Within r²SCAN, zinc-blende cuprous bromide(100) surface is found to have a surface energy of 0.12 J/m².

KBa7Ni8O24 (space group P-6m2) (double counting: following, bands: r2scan, kelvin: 600) was studied in r²SCAN+DMFT at 600 K, paramagnetic, where its paramagnet's gap by DMFT equals 0.0 eV, its mass enhancement by DMFT equals 1.03, its electronic heat capacity coefficient γ by DMFT, per formula unit equals 76.7 mJ/(mol K²), its paramagnet's largest lasting local moment along one axis by DMFT equals 0.05 μB and its largest instantaneous local moment along one axis by DMFT equals 1.17 μB.

Within r²SCAN+rVV10, CoAg2Ge2Te5 (space group Pmma, No. 51) is found to have a net magnetic moment of 0.00 μB per atom.

Experimentally, FeB (Pnma) has an ordered moment of 1.1 μB (for Fe, 4 K, magnetisation) and a saturation moment per atom of 0.56 μB (extrapolated to 0 K). Within GGA-PBEsol, iron monoboride (space group Cmcm, No. 63) (remark: the magnetic order is undecided) is found to have a largest atomic moment of 1.14 μB, a magnetisation of 0.84 T, a size of the spin polarisation at Fermi level of 55 % and a lead of parallel spins over the best other order of 0.0 meV per magnetic atom.